DFT results

cubic PtGa (P2_13), Si_Ga defect, 1 in 16 by r²SCAN -> density of states within about 0.4 eV of the Fermi level 0.159 states/eV per atom
trigonal InSc5N5Sb (P3m1), Mg_Sc defect (site 5 of 5), 1 in 15 by GGA-PBEsol -> lattice constant a 3.506 Å, lattice constant c 18.33 Å, mean distance from the doped site to its 4 nearest neighbours 2.108 Å, change in volume per atom 0.116 %
BaSi2 (P6/mmm) by SevenNet-0 (machine-learned potential) -> volume 25.7 Å³/atom; vs observed: volume = 26.87 Å³/atom (diffraction)
monoclinic YBi2SbS6 (Cm) by r2SCAN+rVV10 -> calculated smallest direct gap 1.348 eV